Computed values

[PET-OMat-S (machine-learned potential)] tetragonal Ni2Cu2Al [I4/mmm], (001)-plane biaxial strain: -1%: volume = 12 Å³ per atom
[vdW-DF] cubic PbCl3 [Fm-3m]: volume = 44 Å³ per atom
[PET-OMAD-S (machine-learned potential)] L10 AuCu: volume = 14 Å³ per atom [measured: volume 14.39 Å³/atom (diffraction)]
[PET-OMat-S (machine-learned potential)] AuSn2 [Fm-3m]: volume = 26 Å³ per atom [measured: AuSn2 (Pbca): volume 23.88 Å³/atom (diffraction)]